crystal, space group, system, functional, result, measured
alpha-WCl6, -, under an applied pressure of 8 GPa, rev-vdW-DF2, lowest q = 0 optical phonon frequency ν_opt (minus sign if imaginary) 121.9 cm⁻¹, -
Ta4N3, I4/mmm, -, PBEsol, V/N 11.6 A^3/atom, -
HfRuRhGa, "F-43m, no. 216", -, PBEsol, lowest q = 0 optical phonon frequency ν_opt (minus sign if imaginary) 173.5 cm⁻¹, -
Cs2MgI3Br, "Immm, no. 71", -, r2SCAN, highest Gamma-point phonon wavenumber of the calculated cell 172.9 cm⁻¹; excess enthalpy over a mechanical mixture of I4/mmm Cs2MgBr4 and I4/mmm Cs2MgI4 -6.189 meV atom⁻¹, -
Ga6SbAs5, "Cm, no. 8", -, r2SCAN, V/N 24.0 A^3/atom, -
HfSn2S6, "R-3, no. 148", under an applied pressure of 1.5 GPa, DD-r2SCANH, theoretical minimum direct band gap 2.075 eV, -
In2Al3GaAs4P2, "Cm, no. 8", -, LDA, theoretical minimum direct band gap 0.593 eV, -
SrLuAgSe3, "Cmcm, no. 63", -, PBEsol, lowest q = 0 optical phonon frequency ν_opt (minus sign if imaginary) 37.26 cm⁻¹; mean electronic dielectric constant ε_∞ 7.901; directionally averaged long-wavelength refractive index 2.811, -
PbCdSn2Te4, "P2/m, no. 10", [001] axis strained uniaxially by -1.6%, PET-OMat-S (machine-learned potential), lowest q = 0 optical phonon frequency ν_opt (minus sign if imaginary) 15.16 cm⁻¹, -
chalcopyrite ZnSiN2, -, under an applied pressure of 15 GPa, r2SCAN, lowest q = 0 optical phonon frequency ν_opt (minus sign if imaginary) 189.9 cm⁻¹; mean electronic dielectric constant ε_∞ 4.759; directionally averaged long-wavelength refractive index 2.181; optical birefringence (extraordinary minus ordinary) -0.030, "ZnSiN2 (Pna21): refractive index = 2.18 (film, at 676.4 nm, in the basal plane, TM guided mode, assumed to be n_y)"
ZrTiV2N4, "Pmmm, no. 47", -, PBEsol, bulk modulus K 292 GPa, -
L21 MnCo2Ge, -, -, optB88-vdW+SOC, theoretical energy band gap 0.00 eV, "band gap = 0 eV (L21 Heusler, metallic, no gap)"